W2Se3S (space group Cm), sheet, 1 layer; r2SCAN+D3(BJ) (remark: doubtful); electron affinity 3.85 eV
AlCu (space group P-6m2), point defect Ge_Al, 1 out of 18; SevenNet-l3i5 (machine-learned potential); substitution energy 0.65 eV
alpha-OSn (space group P4/nmm), atomically thin sheet, layer count 2; PBE+D3(BJ); cleavage energy 0.58 J/m2
C2Cs2Pd (space group P-3m1); DFT-PBE; volume 30.2 Å³/atom [experiment: volume = 29.02 Å³/atom (diffraction)]